{"formula": "monoclinic ordered InSb0.25P0.75", "sg": "Cm", "xc": "PET-MAD-S 1.6 (machine-learned potential)", "K_0 [GPa]": 58}
{"formula": "Mg2Zn3STe4", "sg": "R3m", "xc": "DFT-PBEsol", "K_0 [GPa]": 46}
{"formula": "trigonal ZrPtSe2Te2", "sg": "P3m1", "xc": "HSE06+D3(BJ)", "K_0 [GPa]": 54}
{"formula": "trigonal Pb2BO3Br", "sg": "P321", "xc": "DFT-PBEsol", "K_0 [GPa]": 33}
{"formula": "tetragonal NiO (nickelous oxide)", "sg": "P42/mmc", "xc": "DFT-PBEsol", "K_0 [GPa]": 211, "experimental value": "NiO (low-pressure distorted rock salt, Fm-3m): bulk modulus = 192 GPa (powder, 295 K, synchrotron XRD in diamond anvil cell)"}
{"formula": "rhombohedral Sc2SeTe2", "sg": "R-3m", "xc": "r2SCAN+rVV10", "K_0 [GPa]": 33}
{"formula": "HfWCu4", "sg": "F-43m", "xc": "PET-OMat-S (machine-learned potential)", "K_0 [GPa]": 161}
{"formula": "trigonal Ca2PbS3", "sg": "P-3m1", "xc": "PET-MAD-S 1.6 (machine-learned potential)", "K_0 [GPa]": 58}
{"formula": "Mg2Sc6NO", "sg": "Fm-3m", "xc": "SevenNet-0 (machine-learned potential)", "K_0 [GPa]": 98}
{"formula": "CsK4H5", "sg": "C2/m", "xc": "MACE-MPA-0 (machine-learned potential)", "K_0 [GPa]": 20}
{"formula": "trigonal Ag3CuAl2", "sg": "P3m1", "xc": "DFT-HSE06", "K_0 [GPa]": 92}
{"formula": "tetragonal Ti2IrRhSb2", "sg": "P-4m2", "xc": "PET-OMAD-S (machine-learned potential)", "K_0 [GPa]": 140}
{"formula": "monoclinic Ca2Cu3Ga", "sg": "Cm", "xc": "PET-OMat-S (machine-learned potential)", "K_0 [GPa]": 57}
{"formula": "TaW", "sg": "Fd-3m", "xc": "DFT-PBEsol", "K_0 [GPa]": 265}
{"formula": "tetragonal Ga2AsBi", "sg": "I-42d", "xc": "PET-OMAD-S (machine-learned potential)", "K_0 [GPa]": 50}
{"formula": "cubic MgTiNi4", "sg": "F-43m", "xc": "DFT-PBEsol", "K_0 [GPa]": 174}
{"formula": "orthorhombic Cs2Pt3Te4", "sg": "Fmmm", "xc": "PET-MAD-S 1.6 (machine-learned potential)", "K_0 [GPa]": 18}
{"formula": "tetragonal MgB2S4", "sg": "I4/m", "xc": "PET-OMat-S+D3(BJ) (machine-learned potential)", "K_0 [GPa]": 47}
{"formula": "tetragonal BaPtCd3", "sg": "I4mm", "xc": "BLYP", "K_0 [GPa]": 51}
{"formula": "YScAlN3", "sg": "C2/m", "xc": "DFT-PBEsol", "K_0 [GPa]": 195}
{"formula": "cubic Ca3HgF8", "sg": "Pm-3m", "xc": "DFT-r2SCAN", "K_0 [GPa]": 94}
{"formula": "orthorhombic MgCd5HfO8", "sg": "Immm", "xc": "DFT-PBEsol", "K_0 [GPa]": 126}
{"formula": "orthorhombic Pb4SSe2Te", "sg": "Cmmm", "xc": "DFT-PBEsol", "K_0 [GPa]": 53}
{"formula": "monoclinic Sn7GeAs8Se8", "sg": "P2", "xc": "rVV10", "K_0 [GPa]": 25}